DFT results

[vdW-DF3-opt2] chromium hexafluoride in R-3, rhombohedral: lowest zone-center optical phonon frequency (negative if imaginary) = 87.24 cm-1
[BLYP] intermetallic Nb2MoAl9 in Fmmm, orthorhombic: electronic DOS in a window of about ±0.4 eV centered on the Fermi energy = 0.338 states/eV per atom
[BLYP] barium platinum fluoride (BaPtF) in R-3m, rhombohedral (remark: doubtful: it includes the strain energy of another functional's geometry): heat of formation = -2.55 eV atom⁻¹
[r2SCAN] Ge1 N2 O1 Si1 in Cm, monoclinic (remark: without LO-TO splitting): ω_max(Γ) = 1007 cm-1
[PBEsol] D022 niobium trialuminide, uniaxial [100] strain of -1.5%, laterally clamped: lowest zone-center optical phonon frequency (negative if imaginary) = 176.4 cm-1
[MACE-MPA-0 (machine-learned potential)] Al1 C2 Sb1 Sc4 in P-6m2, hexagonal: heat of formation = -0.62 eV atom⁻¹
[HSE06] Li2Ga2S3Se in C2, +6.75% shear strain between [001] and [010]: computed smallest valence-to-conduction band gap at the same k-point = 3.890 eV
[TM] cadmium mercury telluride (CdHg2Te3) in P3m1, trigonal: computed bandgap = 0.00 eV
[PBEsol0] B1 In1 N1 P1 in P3m1, trigonal, external pressure of 10 GPa: V/N = 12.7 Å3/atom
[r2SCAN] Cs1 N1 S3 in R3m, rhombohedral: heat of formation = -0.09 eV atom⁻¹
[HSE12] Be2 Se3 Te1 Zn2 in Pm, monoclinic, (100) plane strained biaxially by +1%: computed bandgap = 2.62 eV
[PET-MAD-S 1.6 (machine-learned potential)] Hg4 Pb1 S3 Se2 in C2/m, monoclinic: lowest zone-center optical phonon frequency (negative if imaginary) = -140.6 cm-1
[vdW-DF2] zirconium palladium hydride (Zr2PdH2) in I4/mmm, tetragonal: V/N = 13.9 Å3/atom
[LDA] B1 C1 Na1 in P63/mmc, hexagonal, (0001) plane strained biaxially by +3%: static dielectric constant ε0 = 12.4
[PBEsol] barium cadmium aluminum silicide (BaCdAl2Si) in Imm2, orthorhombic: heat of formation = -0.28 eV atom⁻¹
[PET-OMAD-S (machine-learned potential)] In5As4Sb in I-4m2 (remark: without LO-TO splitting): ω_max(Γ) = 216 cm-1
[HSE06] vanadium chromium sulfide (VCr3S6) in R-3, rhombohedral (remark: not the ground state): maximum atom-resolved spin moment = 3.078 Bohr magnetons
[HSE06] hafnium ruthenium boride (Hf2Ru6B) in Fm-3m, cubic: electronic DOS in a window of about ±0.2 eV centered on the Fermi energy = 0.808 states/eV per atom
[CAM-B3LYP] B2 Lu1 O6 Sc1 in R-3, rhombohedral: computed smallest valence-to-conduction band gap at the same k-point = 9.959 eV
[HSE06] Al1 As1 In3 P3 in R3m, rhombohedral, constrained to the In3AlP3Sb lattice: computed smallest valence-to-conduction band gap at the same k-point = 1.298 eV
[AM05] Cu1 P1 Pt1 Te2 in Cmc21, orthorhombic (remark: doubtful: it includes the strain energy of another functional's geometry): heat of formation = -0.23 eV atom⁻¹
[MACE-MPA-0 (machine-learned potential)] barium tin telluride (BaSn2Te3) in P-3m1, trigonal (remark: without LO-TO splitting): ω_max(Γ) = 130 cm-1
[r²SCAN+D3(BJ)-ATM] Ge2 O8 Si1 Sn1 in P-4, tetragonal (remark: without LO-TO splitting): ω_max(Γ) = 1019 cm-1
[HSE06] intermetallic WCu in P4/mmm, tetragonal: electronic DOS in a window of about ±0.2 eV centered on the Fermi energy = 0.619 states/eV per atom, avg. Fermi velocity vF = 5.912 10⁵ m/s
[PBEsol+U] cubic manganese hexafluorozirconate: magnetization M = 0.62 μB/atom
[PBEsol] wurtzite indium antimonide in P63mc, hexagonal: V/N = 34.7 Å3/atom; vs measured: InSb (F-43m): volume = 33.98 Å³/atom (diffraction)
[HSE06] tin aluminum tantalum oxide (Sn2AlTaO6) in R-3, rhombohedral: V/N = 12.0 Å3/atom
[LDA] intermetallic CoAl4 in I4/mmm, tetragonal: electronic DOS in a window of about ±0.2 eV centered on the Fermi energy = 0.427 states/eV per atom
[r2SCAN] BaMgS2O8 in R-3, +1.2% biaxial strain in the (10-10) plane (remark: without LO-TO splitting): ω_max(Γ) = 1162 cm-1
[PET-OMAD-S+D3(BJ) (machine-learned potential)] scandium indium aluminum nitride (Sc2InAlN4) in P4mm, tetragonal: lowest zone-center optical phonon frequency (negative if imaginary) = -43.85 cm-1
[PET-MAD-S 1.6 (machine-learned potential)] L10 titanium aluminide, -1% uniaxial strain parallel to [001] (remark: without LO-TO splitting): ω_max(Γ) = 338 cm-1
[SevenNet-l3i5 (machine-learned potential)] scandium hafnium gallium carbide (Sc3HfGa2C2) in P3m1, trigonal: G_Hill = 53.07 GPa, Hill-averaged Young's modulus = 134.4 GPa, elastic stiffness coefficient c11 = 175.7 GPa, elastic stiffness coefficient c12 = 65.54 GPa, elastic stiffness coefficient c13 = 66.21 GPa, elastic stiffness coefficient c33 = 125.3 GPa